Crystal, Symmetry, System, Theory, Result, measured
InAl3O6, R3, "Zn substituting for Al (site 1 of 3), 1 in 12", PBE, lattice constant a 5.036 Å; lattice constant c 13.52 Å; mean distance from the doped site to its 6 nearest neighbours 2.089 Å; change in volume per atom 1.686 %, -
HfZrC2, P4/mmm, "N substituting for C (next to 2 Hf and 4 Zr), 1 in 16", r2SCAN, lattice constant a 3.300 Å; lattice constant c 4.666 Å; mean distance from the doped site to its 6 nearest neighbours 2.337 Å; change in volume per atom -0.456 %, -
NaAuTe, P6₃/mmc, -, PBEsol, lattice constant a 4.631 Å; lattice constant c 8.403 Å, "a = 4.567, c = 8.483 Å (diffraction)"
AgAlSb₄O₁₂, P2/m, -, PBE, lattice constant a 4.595 Å; lattice constant b 9.193 Å; lattice constant c 5.281 Å, -